DFT results

GFN1-xTB (tight binding) run on Si4C [Imm2] finished: density of states within about 0.4 eV of the Fermi level = 0.067 states/eV per atom
HSE06 hybrid DFT run on (110)-oriented Nb2Ru3Al surface [P4/mmm], 6.6 Å thick layer (remark: doubtful) finished: density of states within about 0.2 eV of the Fermi level = 0.512 states/eV per atom
r2SCAN+SOC run on (11-20)-oriented MgScPd4Sn2 surface [R-3m], 4.6 Å thick layer (remark: doubtful: it includes the strain energy of another functional's geometry) finished: surface energy = 1.0 J/m²
DFT (PBEsol) run on Zr3MoC2N2 [P1], neutral Zr antisite on the Mo site, relative to the pure elements, supercell of 32 atoms finished: defect formation energy = -2.6 eV
DFT-LDA run on Ta2Nb3V2N7 [P3m1], substitutional Cl impurity at the N site (site 4 of 7), 14.3% Cl-doped finished: calculated gap between filled and empty levels = 0.000 eV
EAM (force field) run on (110)-oriented Au5Cu3 surface [P4/mmm], 6.0 Å thick layer finished: surface energy = 1.2 J/m²
HSE06 hybrid DFT run on (100)-oriented Cu8Al surface [I4/mmm], 7.6 Å thick layer finished: work function = 4.4 eV
r2SCAN meta-GGA run on (100)-oriented Mo4Cr3 surface [I4/mmm], 7.5 Å thick layer finished: calculated band gap = 0.0 eV
HSE06 hybrid DFT run on In3Al2N2P3 [Imm2], (010) surface, 3.8 Å film finished: calculated smallest direct gap = 1.251 eV
DFT-LDA run on Pb3Sn3SeTe5 [P2/m], substitutional Bi impurity at the Pb site (next to 6 Te), sublattice concentration 1/6 finished: substitution energy = 0.9 eV
GW (G0W0@r2SCAN) run on Li5ReO6 [C2/m] finished: calculated widest gap near the Fermi level = 4.118 eV, calculated gap between filled and empty levels = 4.118 eV
r2SCAN meta-GGA run on Pt9Sn2Sb [P4/mmm], neutral native Sn interstitial, supercell size: 24 atoms finished: largest shift of a host atom = 1.174 Å
r2SCAN meta-GGA run on Ge5S2Se2Te [R3m] finished: hole mass (harmonic mean over directions) = 0.460 m_e
HSE06 hybrid DFT run on C40 TaSi2 [P6422] finished: elastic constant C33 = 511.3 GPa, elastic constant C44 = 153.4 GPa, Poisson's ratio (Hill average) = 0.187, longitudinal speed of sound in a polycrystal = 6.736 km/s, transverse speed of sound in a polycrystal = 4.180 km/s, elastic Debye temperature = 564.1 K [measured: C33 467.7 GPa (resonant ultrasound spectroscopy), C44 143.7 GPa (resonant ultrasound spectroscopy), Poisson's ratio 0.1892 (single crystal, resonant ultrasound spectroscopy), Debye temperature 465 K (calorimetric, low-temperature specific heat)]
MS1 run on Mg7InCu2Ga2 [I212121], far configuration finished: density of states within about 0.4 eV of the Fermi level = 0.360 states/eV per atom
r2SCAN meta-GGA run on (010)-oriented InAl2P3 surface [Cc], 17.8 Å thick layer finished: surface energy = 0.9 J/m²